First-principles data

Crystal  Space group  System  observed  Method  Result
monoclinic BaCaMn4As4 (barium calcium manganese arsenide)  Pm, #6  -  -  PBEsol  net magnetic moment 0.0 μB/atom
CuZn2P2O8  P-1  -3.6% biaxial strain in the (100) plane  -  r²SCAN  volume 11 Å³/atom
rhombohedral NaScPb2O6 (sodium scandium lead oxide)  R3, #146  -  -  HSE06  calculated smallest direct gap 2.082 eV
tetragonal Mn-Rh-Cd compound MnRh2Cd4  P4/mmm, #123  -  -  HSE06  formation energy -0.1 eV/atom
Mo3SiC  Cmcm  -  -  PET-OMAD-S (machine-learned potential)  lowest optical phonon at the zone centre (negative if imaginary) 85.04 cm⁻¹
orthorhombic SnO (tin oxide)  Cmce, #64  -  SnO (P4/nmm): volume 17.48 Å³/atom (diffraction)  rev-vdW-DF2  volume 18 Å³/atom
orthorhombic Fe-Co-Pt-Rh compound FeCo4Pt6Rh  Pmm2, #25  -  -  LDA  net magnetic moment 1.0 μB/atom
rhombohedral Ca1 La2 O6 Si1  R-3, #148  -  -  HSE06  calculated band gap 6.2 eV
orthorhombic Fe1 H1 O3 Sr2  Immm, #71  -  -  HSE12s  volume 13 Å³/atom
cubic Nd-Ni-Bi compound NdNiBi  F-43m, #216  -  -  HSE06  density of states within about 0.2 eV of the Fermi level 1.633 states/eV per atom; spin polarisation near the Fermi level 88.18 %; largest spin moment on one atom 3.325 μB
cubic LiScPdGe (lithium scandium palladium germanide)  P-43m, #215  (111) in-plane biaxial strain of -1%  -  r²SCAN  lattice constant a 6.373 Å; density 5.929 g/cm³; mean distance to the nearest neighbour 2.631 Å; strain normal to the (111) plane 1.018 %
cubic PuSb (plutonium antimonide)  Fm-3m, #225  -  saturation moment per atom 0.335 μB (magnetization along the easy [100] axis)  PBEsol+SOC  net magnetic moment 2.3 μB/atom
GeGa2S4  I-4m2  -  -  PBEsol  density of states within about 0.2 eV of the Fermi level 0.228 states/eV per atom
monoclinic Cs2 H1 K1 O8 Se2  C2/m, #12  -  -  r²SCAN  formation energy -1.4 eV/atom
monoclinic Nb3VSe10 (niobium vanadium selenide)  Pm, #6  -  -  r2SCAN+D3(BJ)  volume 26 Å³/atom
orthorhombic Pt7Ge4 (platinum germanide)  Imm2, #44  -  -  r²SCAN  formation energy -0.3 eV/atom